{"compound": "Li3Mo2N4", "space_group": "P3m1, #156", "method": "DFT-r2SCAN", "energy of formation [eV per atom]": -0.73}
{"compound": "Si3O5(OH)2", "space_group": "C2, #5", "system": "start: r²SCAN", "method": "GW (G0W0 from r2SCAN)", "theoretical band gap [eV]": 9.74}
{"compound": "KF3", "space_group": "Pnma", "method": "r2SCAN+rVV10", "energy of formation [eV per atom]": -1.62}
{"compound": "CaMn2Bi2", "space_group": "P-3m1, #164", "method": "DFT-r2SCAN", "bulk modulus [GPa]": 42, "measured": "bulk modulus 38.6 GPa (trigonal La2O3-type, single crystal, 296 K, single-crystal XRD compression curve)"}
{"compound": "NH4SnI3", "space_group": "R3m, #160", "method": "DFT-r2SCAN", "density [g/cm³]": 3.43, "energy above competing phases [meV/atom]": 32, "cohesive energy [eV/atom]": 2.82}
{"compound": "BaCO3", "space_group": "P41212, #92", "method": "DFT-r2SCAN", "energy of formation [eV per atom]": -2.41, "measured": "BaCO3 (witherite, Pnma): formation enthalpy -2.5212 eV/atom (298 K)"}
{"compound": "MgHfF6", "space_group": "Fm-3m, #225", "method": "DFT-HSE06", "theoretical band gap [eV]": 9.76}
{"compound": "CaFeN2", "space_group": "I-42d, #122", "method": "DFT-r2SCAN", "net moment [μB per atom]": 0.00}
{"compound": "LiLuMgAu", "space_group": "F-43m, #216", "method": "DFT-r2SCAN", "net moment [μB per atom]": 0.00}
{"compound": "TaV4Mn5", "space_group": "I4/mmm", "method": "DFT-r2SCAN", "shear modulus [GPa]": 76, "Young's modulus [GPa]": 178}
{"compound": "Sr3In2Si3O12", "space_group": "Ia-3d, #230", "method": "DFT-r2SCAN", "density [g/cm³]": 5.06, "energy above competing phases [meV/atom]": 18, "cohesive energy [eV/atom]": 5.81}
{"compound": "La(OH)3·5H2O", "space_group": "Cm", "method": "r2SCAN+rVV10", "volume [Å³ per atom]": 9.5}
{"compound": "ordered Cs0.5Li0.5H", "space_group": "P4/nmm, #129", "method": "DFT-PBE", "theoretical band gap [eV]": 2.48}
{"compound": "W2NiP3", "space_group": "C2/m", "method": "DFT-r2SCAN", "volume [Å³ per atom]": 14.0}
{"compound": "Cu2MnO4", "space_group": "Imma", "method": "r2SCAN+U", "largest atomic moment [μB]": 2.85, "magnetisation [T]": 0.17, "size of the spin polarisation at Fermi level [%]": 100, "lead of parallel spins over the best other order [meV per magnetic atom]": -98}
{"compound": "Ti5CSb3", "space_group": "P63/mcm", "method": "DFT-r2SCAN", "volume [Å³ per atom]": 16.8}
{"compound": "Ruddlesden-Popper SrGd2Al2O7", "method": "DFT-r2SCAN", "shear modulus [GPa]": 114.5, "Young's modulus [GPa]": 286, "measured": "shear modulus 108.9 GPa (polycrystal, sound velocity), Young's modulus 257.9 GPa (polycrystal, 95.5% dense, sound velocity)"}
{"compound": "NiPdPt2S4", "space_group": "Cmmm, #65", "method": "r2SCAN+rVV10", "volume [Å³ per atom]": 17.7}
{"compound": "Sr3PCl3", "space_group": "Pm-3m, #221", "method": "DFT-r2SCAN", "density [g/cm³]": 3.04, "energy above competing phases [meV/atom]": -12, "cohesive energy [eV/atom]": 4.16}
{"compound": "Ge3N4", "space_group": "Cmmm, #65", "method": "DFT-HSE06", "theoretical least direct gap [eV]": 1.38}
{"compound": "CaPdBN", "space_group": "P4/nmm, #129", "method": "DFT-r2SCAN", "net moment [μB per atom]": 0.00}
{"compound": "ThUCd6", "space_group": "P-6m2, #187", "method": "DFT-PBE", "volume [Å³ per atom]": 25.0}
{"compound": "Cs3I2Cl3", "space_group": "P4/mmm", "method": "r2SCAN with spin-orbit coupling", "spin splitting at the valence edge in r2SCAN [meV]": 0.000, "Rashba coefficient of the valence edge in r2SCAN [eV Å]": 0.00, "spin splitting at the conduction edge in r2SCAN [meV]": 0.000, "Rashba coefficient of the conduction edge in r2SCAN [eV Å]": 0.00, "valley splitting of the valence edge in r2SCAN [meV]": 0.000}
{"compound": "CaCu6O8", "space_group": "Fm-3m", "method": "DFT-r2SCAN", "net moment [μB per atom]": 0.05}
{"compound": "La2AlAs", "space_group": "Cmcm", "method": "DFT-r2SCAN", "density [g/cm³]": 5.15, "energy above competing phases [meV/atom]": 55, "cohesive energy [eV/atom]": 4.68, "states at Fermi level [per eV per atom]": 0.68}
{"compound": "Ag3FeCl6", "space_group": "P-31m, #162", "method": "r2SCAN+rVV10", "largest atomic moment [μB]": 3.90, "magnetisation [T]": 0.00, "lead of parallel spins over the best other order [meV per magnetic atom]": -13.7}
{"compound": "double perovskite Sr2MgReO6", "method": "DFT-r2SCAN", "density [g/cm³]": 6.53, "energy above competing phases [meV/atom]": -31, "cohesive energy [eV/atom]": 5.71, "states at Fermi level [per eV per atom]": 0.36}
{"compound": "Cs2Hg3Te4", "space_group": "Ibam, #72", "method": "r2SCAN+rVV10", "density [g/cm³]": 6.64, "energy above competing phases [meV/atom]": -15, "cohesive energy [eV/atom]": 2.14}
{"compound": "Zn(OCN)2", "space_group": "P-3m1", "method": "r2SCAN+rVV10", "energy of formation [eV per atom]": -0.63}
{"compound": "Eu2MgZn", "space_group": "Fm-3m", "method": "DFT-PBE", "shear modulus [GPa]": 19, "Young's modulus [GPa]": 47}
{"compound": "Gd2Co17", "space_group": "R-3m", "method": "DFT-r2SCAN", "net moment [μB per atom]": 0.75, "measured": "saturation moment per atom 0.721 μB (Th2Zn17 type, 4.2 K)"}
{"compound": "RbLi2FeF6", "space_group": "R-3, #148", "method": "r2SCAN+U", "theoretical least direct gap [eV]": 4.96}